Calculations on Y2CdTe4 (space group Fd-3m) (at 1.5 GPa) with SevenNet-l3i5 (machine-learned potential) yield a volume of 35.0 Å³/atom.
Calculations on PbCdO3 (space group Pm-3m, #221) with MACE-MPA-0 (machine-learned potential) yield a volume of 14.8 Å³/atom.
With r2SCAN, we obtain for Pt6SnGeSi (space group P-6) a density of states within about 0.2 eV of the Fermi level of 0.181 states/eV per atom.
Calculations on ordered RuGe0.5Si0.5 (space group Pmn2_1, #31) (at the lattice parameters of Ni2GeSi) with MS2 yield a computed band gap of 0.00 eV. Measurements on unstrained RuGe0.5Si0.5 (alloy, P213) find a band gap of 0.2 eV (electrical transport).
Calculations on BiSbO4 (bismuth antimonate) (space group Cmmm, #65) ((001)-plane biaxial strain: +0.8%) with PBEsol yield a lattice constant a of 7.197 Å, a lattice constant b of 7.400 Å, a lattice constant c of 3.256 Å, a density of 7.561 g/cm³, a mean distance to the nearest neighbour of 2.060 Å and a shortest distance from Bi to its first shell of neighbours of 2.305 Å.
Calculations on ordered In0.5Ga0.5Se0.5Te0.5 (space group R3m, #160) with PBEsol+D3 (remark: doubtful: the gap is so narrow that the bands may be inverted) yield a hole mass (harmonic mean over directions) of 0.095 m_e.
With HSE06@PBE, we obtain for WTeO6 (space group P4/mbm) a computed smallest direct gap of 1.996 eV.
With LDA, we obtain for PtNi3AuZn3 (space group P-4m2) (remark: doubtful: it includes the strain energy of another functional's geometry) a formation energy of -0.19 eV/atom.